Simulation summary

## SnGeS3Se (P1), +1.5% biaxial strain in the (001) plane
SevenNet-l3i5 (machine-learned potential) results
mean atomic volume: 29.8 Å^3/atom

## GaAl3N4 (Pm), +2.25% biaxial strain in the (001) plane
DFT-PBEsol results
first-shell Ga bond distance (max.): 1.987 angstrom
out-of-plane strain normal to (001): -1.372 %

## LuAgS2 (I41/amd), -1.6% biaxial strain in the (100) plane
DFT-PBEsol results
electron effective mass m*: 0.25 m_0

## Ca4Ni6SO16 (Fmm2)
PBE+U results
a-axis lattice constant: 13.18 angstrom
b-axis length: 13.18 angstrom
cell parameter along the c axis: 9.342 angstrom

## Pt3PdGeSi3 (Pm), +1% biaxial strain in the (010) plane
DFT-PBEsol results
mean atomic volume: 15.3 Å^3/atom

## Au5HI4 (I4/mmm)
PBE+D3(BJ) results
remark: doubtful
cell parameter along the c axis: 4.308 angstrom
I-site bond length averaged over the 2 nearest neighbours: 2.690 angstrom

## InGaN2 (R-3m)
DFT-PBEsol results
mean atomic volume: 11.0 Å^3/atom

## MoPt2-type VNi2, at 1.5 GPa
TPSS results
mean density of states in a window of roughly ±0.2 eV centred on E_F: 0.884 states/eV per atom
⟨v_F⟩: 3.397 10⁵ m/s

## rhombohedral aluminum carbide (R-3m), -1.5% biaxial strain in the (0001) plane
DFT-r2SCAN results
mean atomic volume: 11.1 Å^3/atom
observed: unstrained Al4C3 (R-3m): volume = 11.42 Å³/atom (diffraction)

## Si2GeO6 (C2), +2.4% biaxial strain in the (001) plane
DFT-PBEsol results
strain energy: 2.923 meV/atom
mean in-plane stress (negative in compression): 1.681 GPa

## olivine-type CaCoGeO4
DFT-r2SCAN results
net magnetic moment μ: 0.43 μ_B/atom

## RuRhAl (P3m1)
MACE-MPA-0 (machine-learned potential) results
G_H: 102.2 GPa
E_Hill: 267.3 GPa
stiffness matrix element C11: 379.3 GPa
stiffness matrix element C12: 142.6 GPa
stiffness matrix element C13: 151.1 GPa
stiffness matrix element C33: 446.2 GPa

## Sc2GaIn3N6 (Cm)
DFT-PBE results
remark: doubtful
hole effective mass m_h* harmonically averaged over directions: 0.514 m_0

## Cu2Se (copper(I) selenide) (Cmcm), on the lattice of Cu2S
DFT-r2SCAN results
mean density of states in a window of roughly ±0.2 eV centred on E_F: 0.055 states/eV per atom

## Pb2Hg2S3Se (P3m1), at 4.5 GPa
DFT-PBEsol results
volume strain ε_V: -8.926 %

## Al8P7As (R3m)
DFT (LDA) results
electron effective mass m*: 0.31 m_0